[rVV10] C10H8N2 [P21/c], at p = 4.5 GPa: calculated min. direct gap = 2.689 eV
[r²SCAN] CaLaFe4Si4 [P4/mmm]: density ρ = 5.427 g/cm^3, mean nearest-neighbour (NN) spacing = 2.430 Å, lattice constant a = 4.007 Å, cell length c = 9.810 Å, average nearest-neighbor distance at the 4-coordinate Si site = 2.248 Å
[r²SCAN] CoCrF6 [R-3]: magnetic moment = 0.12 μB/atom
[GGA-PBEsol] Pt3Ni5 [P4/mmm] (remark: doubtful): magnetocrystalline anisotropy energy (positive for an easy axis) = 0.366 meV per atom, magnetocrystalline anisotropy energy density (positive for an easy axis) = 4.784 MJ/m³
[LDA] Cd2TeCl2 [P-3m1]: ΔEf = -0.84 eV/atom
[LDA] Sb2Se2Te [R-3m]: calculated min. direct gap = 0.421 eV
[PBEsol+SOC] Gd2C [R-3m], uniaxial [0001] strain of -3%, laterally clamped: magnetic moment = 5.09 μB/atom; vs experimental value: unstrained Gd2C (anti-CdCl2-type layered rhombohedral, R-3m): saturation moment per atom = 5.2 μB (single crystal, 2 K, vibrating sample magnetometry)
[vdW-DF2] SrCu3Ge4O12 [Im-3]: CBM effective mass = 0.29 m_0
[HSE] TiSn3O8 [Immm], (001) plane strained biaxially by -2%: average volume per atom = 11.3 A^3/atom
[HSE] Na2SnS2Te [Imm2], in the Ag2SnS2Te lattice: calculated band gap Eg = 2.59 eV
[HSE06+D3] C2H8NO2P [P21/c]: calculated band gap Eg = 6.76 eV
[GGA-PBEsol] ordered Ta0.25Nb0.75As0.5P0.5 [C2]: average DOS within approximately ±0.2 eV of the Fermi level = 0.138 states/eV per atom